Calculated properties

Lu₂TiO₅(0 0 1) surface (space group Cmcm, orthorhombic) (5.1 Å film) was studied in hybrid DFT (HSE06), where its valence band maximum below the vacuum level equals 5.17 eV.
Substitutional Cl on the Te site in PdTe₂ (space group Pa3̄, cubic) (1 in 16) was studied in SCAN (remark: doubtful: it includes the strain energy of another functional's geometry), where its substitution energy equals 0.05 eV.
Within PBE0-1/3, a neutral O-site vacancy (site 2 of 5) in H₄MnPO₅F (space group P1̄, triclinic) (24-atom cell) is found to have a theoretical largest spacing between adjacent energy levels near the Fermi level of 6.448 eV, a theoretical HOMO-LUMO gap of 6.448 eV, a net μ_spin per cell of 10 μB and a largest local spin magnetic moment μ_spin of 4.632 μB.
BaSr₃Au₂O (space group Immm, orthorhombic) was studied in DFT (r2SCAN), where its average distance from Sr to its 2 nearest neighbors equals 2.826 angstrom.
Within DFT (PBEsol), VPt2Pd6 (space group Fmmm) is found to have a θ_D from elastic constants of 330.9 K.
The (11-20) surface of KLaS2 (space group R-3m) (12.7 Å film) was studied in PBEsol+D3(BJ), where its theoretical bandgap energy equals 2.33 eV. When KLaS2 (R-3m) is measured, the band gap is 3.82 eV (doped, band edge in photoluminescence excitation).
Within r2SCAN+rVV10, NiMoO₄(1 1 0) surface (space group Cmcm, orthorhombic) (14.1 Å film) (remark: doubtful) is found to have an EA of 4.25 eV.
TaMo₃Ru₁₀Co₂ (space group I4/mmm, tetragonal) was studied in BEEF-vdW, where its DOS within ~0.4 eV of E_F equals 1.023 states/eV per atom.
Al₂MoW₄ (space group R3̄m, rhombohedral) was studied in EAM (force field), where its K_0 equals 204 GPa.
Cs₂Tl₃Cl₅(0 1 0) surface (space group C2/m, monoclinic) (9.1 Å film) was studied in optB88-vdW, where its EA equals 1.63 eV.
Within DFT (PBEsol), Ti substituting for Ge (site 1 of 2) in Pt2Ge (space group P31m) (1 in 9) is found to have a DOS within ~0.4 eV of E_F of 0.262 states/eV per atom.
HfZr2TiC2N2 (space group C2/m) was studied in SOGGA, where its DOS within ~0.4 eV of E_F equals 0.312 states/eV per atom.
Within DFT (PBEsol), substitutional Pt on the Co site in Co₂CuAl₂ (space group R3̄m, rhombohedral) (1 in 14) is found to have a DOS within ~0.4 eV of E_F of 0.966 states/eV per atom, a spin polarization near the Fermi level of -37.58 %, a net μ_spin per cell of 11.24 μB and a largest local spin magnetic moment μ_spin of 0.976 μB.
Within hybrid DFT (HSE06), Cs₂NiH₄(1 0 0) surface (space group I4/mmm, tetragonal) (9.1 Å film) is found to have a height difference between the highest and lowest nuclei in the film of 8.126 angstrom and a shortest interatomic distance of 1.520 angstrom.
Within DFT (r2SCAN), CoCrAs₂(1 0 0) surface (space group Pmn2₁, orthorhombic) (3.5 Å film) is found to have a DOS within ~0.4 eV of E_F of 0.523 states/eV per atom, a spin polarization near the Fermi level of -18.66 % and a largest local spin magnetic moment μ_spin of 2.888 μB.
A neutral Y vacancy (next to 3 Ge) in Y8AuGe5 (space group I-4) (28-atom cell) was studied in hybrid DFT (HSE06), where its DOS within ~0.4 eV of E_F equals 0.383 states/eV per atom.